Computed values

Neutral Vac_Si (next to 4 Si) in ordered Ge0.25Si0.75 in R3m (in-plane biaxial strain of +1.5%, (0001) orientation (pseudocubic {111}), 28-atom simulation cell) was studied in DFT (PBE), where its avg. 1NN radial relaxation around the defect (+ outward, − inward) equals -0.592 Å and its maximum change in position of a host atom equals 2.244 Å. Within DFT (PBEsol), the (100) facet of MgGaN in P4/nmm (film 4.8 angstroms in thickness) is found to have a mean nearest-neighbour distance of 1.916 Å, a slab thickness d between the centres of the outermost atoms of 3.795 Å and a separation of the closest pair of atoms of 1.807 Å. Within Tersoff (force field), the (100) facet of CSi2 in Imm2 (film 6.4 angstroms in thickness) is found to have a surface formation energy of 1.6 J/m^2. GeC7 in P-43m was studied in DFT (PBE), where its calculated largest energy gap near the Fermi level equals 2.409 eV and its calculated E_gap (HOMO-LUMO) equals 2.409 eV. The (100) facet of FeCoAs2 in Pmn21 (film 6.8 angstroms in thickness) was studied in MACE-MPA-0 (machine-learned potential), where its surface formation energy equals 1.4 J/m^2. Se substituting for S (next to 3 Ti) in TiMoS4 in P-6m2 (1 in 16) was studied in GFN1-xTB (tight binding) (remark: doubtful: it relaxed to a cell whose proportions differ from the given one's by over 8%), where its near-Fermi-level density of states (DOS, window half-width ≈ 0.4 eV) equals 0.429 states/eV per atom. Ta2NbSi6 in C222 was studied in optB88-vdW, where its near-Fermi-level density of states (DOS, window half-width ≈ 0.4 eV) equals 0.301 states/eV per atom. Within DFT (PBE), Se substituting for I in LiI in P63mc (1 in 18) is found to have a net magnetic moment of the simulation cell (spin only) of 1 Bohr magnetons and a largest on-site spin moment of 0.439 Bohr magnetons. A 2D slab of Zn2Sn2Se3Te3 in Cm (2-layer slab) was studied in PBE+D3(BJ) (remark: doubtful), where its E_vac − EF equals 4.7 eV. Within HSE06 hybrid DFT, the (10-10) surface of Pb6S5Se in P-3m1 (3.6 Å film) is found to have a calculated minimum direct band gap of 1.562 eV. Y4HfTi2SnO14 in C2/m was studied in DFT (PBE), where its mean atomic volume equals 13 Å3/atom. Neutral Vac_Al in lanthanum aluminate (LaAlO3) in I4/mcm (40 atoms/cell) was studied in LAK, where its calculated largest energy gap near the Fermi level equals 4.098 eV and its calculated E_gap (HOMO-LUMO) equals 0.000 eV. In the lab, undoped LaAlO3 (amorphous) shows a band gap of 5.6 eV. Within DFT (PBE), a neutral O interstitial in rock-salt PbTe in Fm-3m (32-atom cell, Te-rich) is found to have a defect formation enthalpy ΔHf of -0.6 eV. WHfMo2Se8 in Pmm2 was studied in PBE+D3(BJ), where its mean bond length at the Hf site for 6-fold coordination equals 2.629 Å. Within SCAN, the (11-20) surface of Al2NP in P3m1 (3.5 Å film) (remark: doubtful: it includes the strain energy of another functional's geometry) is found to have a surface formation energy of 0.4 J/m^2. Within DFT-LDA, the (110) facet of NaCl-type cadmium telluride (film 12.9 angstroms in thickness) is found to have a calculated band-gap energy of 0.0 eV. As measured, bulk CdTe (phase not stated) has a band gap of 1.44 eV (298 K, one of two phases listed, phase not identified). Within DFT (PBE), Li2BaSi in Pmmn is found to have a calculated band-gap energy of 0.0 eV. The (001) facet of Sc2AlN3 in Immm (film 18.3 angstroms in thickness) was studied in DFT (PBE) (remark: doubtful: it includes the strain energy of another functional's geometry), where its surface formation energy equals 2.5 J/m^2. Within DFT (PBEsol), the (110) facet of ordered Cs0.25Rb0.75 in Fm-3m (film 12.0 angstroms in thickness) is found to have a mean nearest-neighbour distance of 4.849 Å, a slab thickness d between the centres of the outermost atoms of 8.530 Å and a separation of the closest pair of atoms of 4.826 Å. The (110) facet of TiGeSi in F222 (film 4.2 angstroms in thickness) was studied in optB86b-vdW (remark: doubtful: it includes the strain energy of another functional's geometry), where its surface formation energy equals 1.9 J/m^2. Within DFT (PBE), a neutral Si vacancy (6-fold site) in GeSi2N4 in Imma (28-atom cell, from the pure elements) (remark: doubtful: it includes the strain energy of another functional's geometry) is found to have a defect formation enthalpy ΔHf of 8.6 eV. Within DFT (PBEsol), Ga2NAs in P3m1 is found to have an E_form of -0.1 eV/atom. Within DFT (PBE), the (010) facet of InGaAlAs3 in Imm2 (film 10.4 angstroms in thickness) is found to have an EA of 4.1 eV. Within DFT (PBE), Ge substituting for Ga in In3GaO6 in R3 (1 in 4) is found to have a lattice parameter along the a axis of 5.468 Å, a lattice constant c of 14.47 Å, a ⟨d⟩ from the doped site to its 6 NNs of 1.980 Å and a volume change per atom of 0.713 %. Within HSE06@PBE, the (110) surface of zinc-blende InP in F-43m (4.2 Å film) is found to have an EA of 3.4 eV. Experiment gives it an electron affinity of 4.38 eV (single crystal, (110) face, photoelectric threshold minus gap). The (010) surface of Ca2SnO4 in Pbam (9.7 Å film) was studied in DFT (PBEsol), where its ionization potential (IP) equals 5.2 eV. Within HSE06 hybrid DFT, C_N in lithium nitride (Li3N) in P6/mmm ((0001)-oriented, in-plane biaxial strain of +1%, 1 of 8 sites doped) is found to have a calculated largest energy gap near the Fermi level of 0.699 eV, a calculated E_gap (HOMO-LUMO) of 0.000 eV, a net magnetic moment of the simulation cell (spin only) of 1 Bohr magnetons and a largest on-site spin moment of 0.489 Bohr magnetons. As measured, undoped Li3N (P6/mmm) has a band gap of 2.2 eV (300 K). The (001) facet of ordered K0.8Na0.2Cl in I4/m (film 12.3 angstroms in thickness) was studied in PBE+D3 (remark: doubtful: it includes the strain energy of another functional's geometry), where its surface formation energy equals 0.2 J/m^2. P_Te (site 2 of 3) in ordered GaTe0.75Se0.25 in P3m1 (on 1 of 12 sublattice sites) was studied in vdW-DF-cx (remark: doubtful), where its net magnetic moment of the simulation cell (spin only) equals 0.490 Bohr magnetons and its largest on-site spin moment equals 0.059 Bohr magnetons. Within GFN1-xTB (tight binding), Al12P10SbAs in Amm2 is found to have a mean atomic volume of 22 Å3/atom. Within DFT (PBEsol), α-KHF2 in I4/mcm is found to have a lattice parameter along the a axis of 5.616 Å and a lattice constant c of 6.733 Å. Measurements on it find a = 5.668, c = 6.801 Å (X-ray diffraction). ordered Cd0.375Zn0.625S in Pm was studied in Stillinger-Weber (force field), where its mean atomic volume equals 22 Å3/atom.